First-principles data

1. Ba$_2$O$_6$TiZr [P4/mmm], +2% uniaxial strain along [110]: HSEsol computed smallest direct gap 3.158 eV
2. NiO (nickel oxide) [P4$_2$/mmc], -2% uniaxial strain along [100]: SevenNet-l3i5 (machine-learned potential) volume 11.1 Å³ per atom [experiment: unstrained NiO (Fm-3m): volume 9.12 Å³/atom (diffraction)]
3. AsO$_4$P [Pnma], -1.6% biaxial strain in the (001) plane: rev-vdW-DF2 computed smallest direct gap 4.800 eV
4. Mo$_3$O$_{12}$W [Pm], +4.5% biaxial strain in the (001) plane, other dimensions held: GGA-PBE hole mass (harmonic mean over directions) 2.209 m_e
5. Ca$_2$MnO$_6$Ti [P4/mmm]: PET-OMat-S (machine-learned potential) (remark: not the ground state) volume 11.4 Å³ per atom
6. AgCl$_6$Cs$_2$Y [Fm$\bar{3}$m], +4.5% uniaxial strain along [001]: r²SCAN (remark: doubtful) mean electron effective mass 0.51 electron masses
7. Ni$_3$Ru$_2$Si$_8$Ta$_2$ [R3m], +1% biaxial strain in the (0001) plane: GGA-PBEsol strain normal to the (0001) plane -1.069 %
8. Ge$_2$NiPt [Pmc2$_1$], +3.6% biaxial strain in the (001) plane: SCAN density of states within about 0.2 eV of the Fermi level 0.356 states/eV per atom
9. Bi$_2$GeSb$_2$Te$_7$ [P3m1], +1% biaxial strain in the (0001) plane: rev-vdW-DF2 energy relative to the unstrained cell 1.283 meV/atom, mean in-plane stress, positive in tension 0.650 GPa
10. AsHg$_3$ISe$_4$ [P6$_3$mc], at 4.5 GPa: RPBE (remark: doubtful: the k-points may have missed a band edge, or a crossing of bands) mean electron effective mass 0.16 electron masses
11. MnNbSi$_2$ [P2$_1$]: MACE-MPA-0 (machine-learned potential) bulk modulus 148 GPa
12. AuAg3 [Cmmm]: rSCAN (remark: doubtful) mean Fermi velocity 11.97 10⁵ m/s
13. Fe$_2$OSe [R$\bar{3}$m], on the lattice of Fe2OS: GGA-PBEsol computed band gap 0.00 eV
14. spinel CdSe$_4$Y$_2$, +2.25% shear strain between [110] and [001]: GLLB-SC hole mass (harmonic mean over directions) 0.460 m_e
15. WMoSi4 [C2/m], +3% uniaxial strain along [001]: GGA-PBEsol lattice constant a 8.459 Å, lattice constant b 3.174 Å, lattice constant c 6.588 Å, density 7.993 g/cm³, mean distance to the nearest neighbour 2.584 Å, shortest distance from Mo to its first shell of neighbours 2.610 Å
16. MgH2O2, sheet: HSE electron affinity 1.09 eV
17. cubic barium fluoride: GW (G₀W₀@PBEsol) computed smallest direct gap 9.847 eV [experiment: smallest direct gap 11.0 eV (far-UV reflectance)]
18. Fe2Co3Ni3 [Fmmm]: r²SCAN volume 10.9 Å³ per atom
19. tetragonal perovskite barium titanate: r²SCAN density 5.982 g/cm³, mean distance to the nearest neighbour 2.095 Å, lattice constant a 3.981 Å, lattice constant c 4.085 Å, mean distance from the Ba site to its 8 nearest neighbours 2.808 Å [experiment: density 6.012 g/cm³, a = 3.995, c = 4.034 Å (tetragonal, 298 K)]
20. Te$_8$WZr [P422], on the lattice of TiWTe8: PET-MAD-S 1.6 (machine-learned potential) lowest optical phonon at the zone centre (negative if imaginary) 63.17 cm⁻¹
21. GeSi$_2$Sn [P$\bar{4}$m2]: LAK computed smallest direct gap 0.831 eV
22. Ge$_3$O$_8$Sn$_5$ [Cm], at 1 GPa: HSE06@PBE computed smallest direct gap 2.541 eV
23. ScInAlN3 [P3m1], -4.5% uniaxial strain along [1-100]: GW (G₀W₀@PBE) computed band gap 2.63 eV
24. Ca5ZnO6 [P-6m2], +3% biaxial strain in the (0001) plane: PET-OMat-S (machine-learned potential) volume 16.7 Å³ per atom